Simulation summary

crystal; space group; system; functional; remark; result; observed
tetragonal Lu5In; P4/mmm; -; vdW-DF2; -; enthalpy of formation -0.09 eV atom⁻¹; -
trigonal ordered In0.5Al1.5NAs; P3m1; -; PET-MAD-S 1.6 (machine-learned potential); -; frequency of the lowest Γ-point optical mode (negative values denote imaginary frequencies) 56.52 cm-1; -
orthorhombic ordered Cd0.2Hg0.8Se0.6Te0.4; Imm2; -; r2SCAN+rVV10; -; cell volume per atom 31.2 Å³/atom; -
tetragonal VMnGa; I4mm; -; PET-OMat-S (machine-learned potential); -; "isotropic shear modulus μ (Hill approximation) 75.84 GPa; Hill Young's modulus EH 192.6 GPa; elastic constant C11 211.5 GPa; elastic constant C12 98.82 GPa; elastic constant C13 107.1 GPa; elastic constant C33 204.6 GPa"; -
monoclinic ordered WAl0.5Ga0.5S4; Cm; -; AM05; -; cell volume per atom 18.1 Å³/atom; -
ZrAlN2; I41/amd; on the lattice of NbAlN2; DFT (PBEsol); -; "300 K lattice-scattering resistivity in the basal plane 8.740 μΩ-cm; phonon-limited resistivity along the c axis at 300 K 24.89 μΩ-cm; λe-ph 0.334; 300 K electron mean free path 12.46 nm"; -
tetragonal K2PdBr4; I4/mmm; -; HSE06 hybrid DFT; -; calculated band-gap energy 2.78 eV; K2PdBr4 (P4/mmm): optical gap 1.82 eV (single crystal, 8 K, optical absorption)
Al2BAs3; P3m1; +1% uniaxial strain along [0001]; HSEsol; -; calculated band-gap energy 1.18 eV; -
monoclinic Cs4AuCuAs2; C2/m; external pressure of 2 GPa; HSE06 hybrid DFT; -; calculated Eg^dir 1.610 eV; -
cubic ordered Hf0.5Zr0.5Mn2; F-43m; uniaxial [110] strain of +1%; r2SCAN meta-GGA; -; "near-Fermi-level density of states (DOS, window half-width ≈ 0.2 eV) 0.785 states/eV per atom; near-EF spin polarization 40.85 %; highest spin magnetic moment among all atomic sites 2.362 μB"; -
IrN2; P21/c; -2.4% biaxial strain in the (010) plane; r2SCAN+D3(BJ)-ATM; -; "E_strain 33.30 meV atom⁻¹; mean biaxial stress (tension positive) -25.64 GPa"; -
tetragonal ordered BaW0.5Mo0.5O4; I-4; -; MGGAC; doubtful; CBM effective mass 2.27 m0; -
orthorhombic TaTiSi4; Amm2; -; r2SCAN meta-GGA; -; enthalpy of formation -0.41 eV atom⁻¹; -
vacancy-ordered double perovskite Rb2SnBr6; Fm-3m; under biaxial strain of +0.75% in the (001) plane; r2SCAN meta-GGA; -; "mass per unit volume 4.080 g cm⁻³; avg. NN distance rNN 2.885 angstrom; shortest Br nearest-neighbour distance 2.618 angstrom; longest Br bond length in the first coordination shell 2.626 angstrom; out-of-plane strain ε⊥ for the (001) orientation -0.773 %"; -
cubic Ba3GeO5; P-43m; -; HSE06 hybrid DFT; -; calculated band-gap energy 3.86 eV; -
orthorhombic K2SrCdBiSb; I212121; -; HSE06 hybrid DFT; -; cell volume per atom 38.1 Å³/atom; -